LDA run on Hf4CN2 (I4/mmm), (100) surface, 6.7 Å film finished: mean distance to the nearest neighbour = 2.186 Å, distance between the film's outermost nuclei = 4.652 Å, shortest distance between two atoms = 2.121 Å
PBEsol run on Hf1 Pt1 S4, two-dimensional structure finished: ionization potential = 6.06 eV
PET-OMat-S (machine-learned potential) run on FeAsS (P21/c) finished: volume = 14.5 Å³ per atom [measured: volume 14.62 Å³/atom (diffraction)]
PBE run on monoclinic Al2 In1 N6 Sc3 (Cm) finished: volume = 13.3 Å³ per atom